First-principles data

| formula | symmetry | functional | volume [Å³ per atom] | measured |
|---|---|---|---|---|
| RbNiF4 | P4/mmm | r²SCAN+U | 14.6 | - |
| chromium tin fluoride CrSnF6 | #2 | r²SCAN | 14.3 | - |
| vacancy-ordered double perovskite rubidium hexachloroplumbate | - | PBE | 32.8 | volume = 29.63 Å³/atom (diffraction) |
| CoNi14In7 intermetallic | #8 | r²SCAN | 13.8 | - |